First-principles data

With HSE06, we obtain for SrCO3 (C2/m) a mean atomic volume of 14 Å³ per atom. Experimentally, SrCO3 (Pnma) has a volume of 12.95 Å³/atom (diffraction).
With TM, we obtain for palladium selenide (Pd3Se2) (R32) a mean atomic volume of 18 Å³ per atom.